1. Sc3Se2S in Immm, -1% uniaxial strain along [001]: MS0 atomic volume 20 Å³/atom
2. IrB in No. 62: MACE-MPA-0 (machine-learned potential) atomic volume 11 Å³/atom
3. AlIrMoW in No. 47: TM calculated E_g 0.0 eV
4. ZnPdLaGe2 in No. 119, -2% (110) biaxial strain: DFT (PBEsol) lowest zone-centre optic mode frequency (negative when imaginary) 32.52 1/cm
5. HfSb2 in No. 139: optB88-vdW ρ_0λ within the basal plane 12.73 10⁻¹⁶ Ω m², ρ × λ parallel to the c axis 9.958 10⁻¹⁶ Ω m²
6. antiperovskite Sr3NSb in No. 221, (001) in-plane biaxial strain of -3%, no out-of-plane cell relaxation: GAM total energy per atom referenced to zero strain 20.89 meV atom⁻¹, mean in-plane normal stress in the tension-positive convention -3.631 GPa
7. orthorhombic RuB2: r2SCAN meta-GGA a 2.867 Å, cell length b 4.643 Å, c-axis lattice parameter 4.039 Å, density 7.578 g cm⁻³, average nearest-neighbor distance 1.933 Å; vs experiment: a = 2.866 Å (powder XRD, on the paper's own axes), density 7.567 g/cm³ (X-ray)
8. LuCsSeTe in No. 160: r2SCAN meta-GGA atomic volume 35 Å³/atom
9. B7P2As3Sb2 in No. 160, (11-20) in-plane biaxial strain of +3.6%, no out-of-plane cell relaxation: r2SCAN meta-GGA lowest zone-centre optic mode frequency (negative when imaginary) 64.05 1/cm
10. Ca3W2P6 in I4/mmm: HSE06 hybrid DFT (remark: without LO-TO splitting) ω_max(Γ) 498 1/cm
11. Zn2Hg3Te5 in No. 119: r2SCAN meta-GGA calculated E_g 0.2 eV
12. Al2GaIn2N5 in No. 160: vdW-DF-C09 calculated E_g 0.9 eV
13. Mg2Zn2SeTe3 in No. 160: DFT (PBEsol) atomic volume 29 Å³/atom
14. In6P3SbAs2 in C2/m: HISS+SOC D(E) averaged from about 0.4 eV below to about 0.4 eV above E_F 0.354 states/eV per atom
15. IrCu3 in No. 139: PET-MAD-S 1.6 (machine-learned potential) lowest zone-centre optic mode frequency (negative when imaginary) 140.0 1/cm
16. Sn3CdTe4 in No. 123: DFT (PBEsol) atomic volume 30 Å³/atom
17. NiAsTe in No. 156: HSE06 hybrid DFT calculated E_g 0.0 eV
18. paramontroseite VO2, shear strain of +5.4% between the [001] and [100] directions: BEEF-vdW magnetization M 0.3 μB per atom
19. AlSi5Mo2Ru4 in No. 139: PET-OMAD-S (machine-learned potential) Voigt–Reuss–Hill shear modulus 90.41 GPa, aggregate Young's modulus Y (VRH) 239.9 GPa, stiffness matrix element C11 346.3 GPa, stiffness matrix element C12 189.7 GPa, stiffness matrix element C13 160.4 GPa, stiffness matrix element C33 365.4 GPa
20. Ga3Rh6Zr2Hf in No. 71: PBEsol+DMFT largest local d moment surviving at long times in the paramagnet 0.064 μ_B, instantaneous d-shell moment (maximum over sites) 1.207 μ_B, mass enhancement factor 1.055
21. Mo3Nb6ZrHf2 in No. 65: rev-vdW-DF2 D(E) averaged from about 0.4 eV below to about 0.4 eV above E_F 1.158 states/eV per atom
22. AgBrCl in No. 11: rVV10 D(E) averaged from about 0.2 eV below to about 0.2 eV above E_F 0.703 states/eV per atom, Voigt–Reuss–Hill shear modulus 7.95 GPa, aggregate Young's modulus Y (VRH) 21.61 GPa, Hill-averaged Poisson ratio 0.359
23. Cd2Ge2AsP3 in No. 5, uniaxial strain ∥ [100]: +1%: DFT (PBEsol) atomic volume 23 Å³/atom
24. B2 GaCo in No. 221, uniaxial strain ∥ [001]: +1%: DFT-LDA atomic volume 11 Å³/atom; vs experiment: unstrained GaCo (Pm-3m): volume 11.98 Å³/atom (diffraction)
25. CoGe2 in Cmce, -0.75% biaxial strain in the (001) plane: HSE06 hybrid DFT D(E) averaged from about 0.4 eV below to about 0.4 eV above E_F 0.257 states/eV per atom, total energy per atom referenced to zero strain 1.481 meV atom⁻¹, mean in-plane normal stress in the tension-positive convention -2.317 GPa
26. Sc2S in No. 164: HSE06 hybrid DFT lowest zone-centre optic mode frequency (negative when imaginary) 179.8 1/cm
27. HfZr2SiO8 in I-42m: RPA@r2SCAN enthalpy of mixing ΔH_mix from the I-42m end members Zr3SiO8 and Hf3SiO8 0.475 meV atom⁻¹
28. Sm2Ag2ZnHgGa4 in C222: DFT (PBEsol) magnetization M 1.2 μB per atom
29. IrCoGe2 in No. 31, +2% axial strain along [010] at fixed cross-section: HSE06 hybrid DFT (remark: doubtful: it relaxed to a cell whose proportions differ from the given one's by over 8%) D(E) averaged from about 0.2 eV below to about 0.2 eV above E_F 0.197 states/eV per atom, total energy per atom referenced to zero strain 5.987 meV atom⁻¹, axial stress under uniaxial loading (tensile positive) 6.807 GPa
30. BaCdOSe in P63mc, +1.5% biaxial strain in the (0001) plane: DFT-LDA total energy per atom referenced to zero strain 3.485 meV atom⁻¹, mean in-plane normal stress in the tension-positive convention 1.567 GPa
31. Sc2AsSe in No. 123: PET-OMAD-S (machine-learned potential) (remark: without LO-TO splitting) ω_max(Γ) 256 1/cm
32. V8WMo in No. 2: PET-OMat-S (machine-learned potential) atomic volume 14 Å³/atom